First-principles data

HfNbInAl in P4mm by DFT-PBEsol => formation energy per atom -0.2 eV/atom
Sr2CuO2Br in R-3m by optB88-vdW => formation energy per atom -2.5 eV/atom
Li2BaBiP in No. 107 by MS-PBEl => formation energy per atom -0.7 eV/atom
YTaO4 in No. 125 by DFT-PBEsol => formation energy per atom -3.3 eV/atom [experiment: YTaO4 (M' monoclinic, P2/c): formation enthalpy = -2067 kJ/mol, or -3.571 eV/atom (powder, 298 K, oxide melt solution calorimetry with literature oxide enthalpies)]
Hf3SnO8 in No. 3 by r2SCAN+D3(BJ)-ATM (remark: doubtful: it includes the strain energy of another functional's geometry) => formation energy per atom -3.3 eV/atom
B3Al2P2Sb3 in R3m by hybrid DFT (HSE06) => formation energy per atom -0.1 eV/atom
V3GaC2 in No. 194 by vdW-DF-cx (remark: doubtful: it includes the strain energy of another functional's geometry) => formation energy per atom -0.6 eV/atom
WIr3 in No. 221 by rev-vdW-DF2 => formation energy per atom -0.3 eV/atom
BaMg2Zn2 in No. 65 by PET-OMat-S (machine-learned potential) => formation energy per atom -0.1 eV/atom
Hg3ZnTe4 in R3m by hybrid DFT (HSE06) => formation energy per atom -0.4 eV/atom
NbRuRhCu in No. 47 by DFT-PBEsol => formation energy per atom -0.2 eV/atom
LaPdGa2Si in No. 107 by r2SCAN+rVV10+SOC => formation energy per atom -0.8 eV/atom
LaAgInGa2 in No. 44 by hybrid DFT (HSE06) => formation energy per atom -0.5 eV/atom
Ga3AlP3Sb in No. 38 by DFT-PBEsol => formation energy per atom -0.3 eV/atom
Ca3AgIn2 in P4/mmm by DFT-PBEsol => formation energy per atom -0.4 eV/atom
Hf2Ta3Rh in No. 166 by SevenNet-l3i5 (machine-learned potential) => formation energy per atom -0.2 eV/atom
Li2MgGeTe4 in I-4 by PET-MAD-S 1.6 (machine-learned potential) => formation energy per atom -0.8 eV/atom
MgGa2Se4 in No. 121 by r2SCAN+D3(BJ) (remark: doubtful: it includes the strain energy of another functional's geometry) => formation energy per atom -0.9 eV/atom
CsLaCdTe3 in Cmcm by DFT (r2SCAN) => formation energy per atom -1.4 eV/atom
MgZn4SeS2Te2 in No. 8 by DFT (r2SCAN) => formation energy per atom -0.9 eV/atom
Mg2SiGeSb4 in I-4 by SG4 => formation energy per atom 0.0 eV/atom
CsIrS2 in No. 164 by r2SCAN+SOC => formation energy per atom -0.8 eV/atom
TiSi5C6 in No. 156 by hybrid DFT (HSE06) (remark: doubtful: it includes the strain energy of another functional's geometry) => formation energy per atom -0.3 eV/atom
TaW3B4 in No. 25 by LAK (remark: doubtful: it includes the strain energy of another functional's geometry) => formation energy per atom -0.4 eV/atom
In2BP3 in No. 44 by DFT-PBEsol => formation energy per atom -0.1 eV/atom
Mn3ZnO4 in No. 215 by DFT (r2SCAN) (remark: not the ground state) => formation energy per atom -1.8 eV/atom
Ag2CdGeTe4 in No. 121 by r2SCAN+SOC => formation energy per atom -0.2 eV/atom
InGaAlAs3 in No. 9 by DFT (LDA) => formation energy per atom -0.3 eV/atom
BaSr2S3 in No. 71 by DFT-PBEsol => formation energy per atom -2.2 eV/atom
Ga2AlB2P5 in No. 8 by MS-PBEl => formation energy per atom -0.3 eV/atom
Zr2S3Se in No. 164 by r2SCAN+D3(BJ) => formation energy per atom -1.8 eV/atom
AgIO3 in No. 160 by r2SCAN+D4 => formation energy per atom -0.3 eV/atom [experiment: AgIO3 (Pca21): formation enthalpy = -0.3644 eV/atom (298 K)]